At the PBE level, tetragonal Co2LaAs2 (space group P4/nmm, no. 129) shows a crystallographic density Dx of 8.01 g cm⁻³, an E_compound − E_competing phases of -9 meV/atom, a cohesive energy Ec of 4.79 eV per atom and an electronic density of states at the Fermi level N(EF) of 0.64 per eV per atom. At the r2SCAN level, tetragonal CuZr2 (space group I4/mcm, no. 140) (nonmagnetic calculation) shows a V/N of 19.0 Å³ per atom. When CuZr2 (I4/mmm) is measured, the volume is 19.33 Å³/atom (diffraction). At the r2SCAN level, hexagonal Mn2CoKO6 (space group P6_3/mcm, no. 193) shows a crystallographic density Dx of 3.80 g cm⁻³, an E_compound − E_competing phases of -62 meV/atom and a cohesive energy Ec of 4.84 eV per atom. At the PBE level, FeNiP (space group P-62m) shows a formation energy from the elements of -0.50 eV per atom. At the HSE06 level, tetragonal UScO4 (space group I4/mcm, no. 140) shows a theoretical bandgap of 3.05 eV. At the r2SCAN level, tetragonal zirconium silicon selenide (ZrSiSe) (space group P4/nmm, no. 129) shows a shear modulus of elasticity of 57 GPa and an elastic modulus (E) of 135 GPa. At the r2SCAN level, monoclinic Hf2TeO6 (space group P2_1, no. 4) shows a magnetization M of 0.00 μB/atom. At the r2SCAN with spin-orbit coupling level, cubic BiLi2K (space group Fm-3m, no. 225) shows a valley splitting at the valence band maximum (r2SCAN) of 0.000 meV.